HfSiSe₄ [I4₁/amd]
functional: BEEF-vdW
volume: 25 Å³/atom

Cd₂Hg₂SeTe₃ [P3m1]
functional: PET-OMat-S (machine-learned potential)
volume: 35 Å³/atom

RuPdP [F4̄3m]
functional: SOGGA
volume: 14 Å³/atom

Cs₂KLuCl₆ [Fm3̄m]
functional: TPSS
remark: doubtful: the result may have an error that comes from the set-up or the analysis
volume: 34 Å³/atom

LaScPd2 [P4/mmm]
functional: DFT (PBEsol)
volume: 20 Å³/atom

Mg₂Sc₃Cu [P4/mmm]
functional: DFT (r2SCAN)
volume: 21 Å³/atom

CuAg [P6/mmm]
functional: hybrid DFT (HSE06)
volume: 17 Å³/atom

TaNbMn [Imma]
functional: DFT (PBEsol)
volume: 15 Å³/atom

Y₃CuZn₂Al₃ [P6̄2m]
functional: PET-OMAD-S (machine-learned potential)
volume: 19 Å³/atom

ordered GeSe₀.₅Te₀.₅ [Pmm2]
functional: DFT (PBEsol)
volume: 24 Å³/atom

MgO₂ [Pnnm]
functional: PET-OMat-S (machine-learned potential)
volume: 10 Å³/atom

W₃Rh₂Pt [P3m1]
functional: MS2
volume: 15 Å³/atom

In2GaAlP4 [Amm2]
functional: PET-OMAD-S (machine-learned potential)
volume: 23 Å³/atom

Ti₄Ir₃RhSb₄ [P4̄3m]
functional: DFT (PBEsol)
volume: 19 Å³/atom

Sn₅S₂Se₂Te [R3m], biaxial ε∥ = +2.4%, (101̄0) plane
functional: hybrid DFT (HSE06)
volume: 28 Å³/atom

GaSb₃N₃As [P3m1]
functional: DFT (PBEsol)
volume: 19 Å³/atom

Sn₄Si₃C [P3m1]
functional: PET-OMAD-S (machine-learned potential)
volume: 24 Å³/atom

KGaGeSe3S [P1]
functional: PBEsol+D3(BJ)
volume: 27 Å³/atom

SnFBr [P21/m]
functional: r2SCAN+rVV10
volume: 25 Å³/atom

B2PAs [P-4m2], at 16 GPa
functional: r2SCAN+D3(BJ)
volume: 11 Å³/atom

Zn₂SnGeP₄ [I4̄]
functional: DFT (PBEsol)
volume: 21 Å³/atom

BaZnO₂ [P3₁21]
functional: rigid-ion Morse (force field)
volume: 17 Å³/atom
experiment: volume = 16.84 Å³/atom (diffraction)

SrRhAl₄Si₂ [P4/mmm]
functional: DFT (PBEsol)
volume: 18 Å³/atom

AuAgIn₃Sn [Pmm2], external pressure of 1.5 GPa
functional: GAM
volume: 27 Å³/atom

ordered In₀.₅Al₀.₅P [P4̄m2], biaxial ε∥ = -3%, (100) plane
functional: GFN1-xTB (tight binding)
volume: 23 Å³/atom

K₂HfCl₂I₄ [C2/m], -1.2% [001] uniaxial strain
functional: DFT (PBEsol)
volume: 36 Å³/atom

MgZn₄S₃Se₂ [R3m], +3.6% [11̄00] uniaxial strain
functional: PET-OMat-S (machine-learned potential)
volume: 22 Å³/atom

GeCu3 [P63/mmc]
functional: hybrid DFT (HSE06)
volume: 13 Å³/atom

CsNaZnO₂ [C2/c]
functional: MACE-MPA-0 (machine-learned potential)
volume: 18 Å³/atom

GeSi₅ [P3m1], external pressure of 1.5 GPa
functional: GFN1-xTB (tight binding)
volume: 22 Å³/atom

Ta2Ti3C2N3 [P3m1]
functional: DFT (r2SCAN)
volume: 11 Å³/atom

A15 V₃Ir, -1.5% [001] uniaxial strain
functional: BEEF-vdW
volume: 14 Å³/atom
experiment: unstrained V3Ir (Pm-3n): volume = 13.70 Å³/atom (diffraction)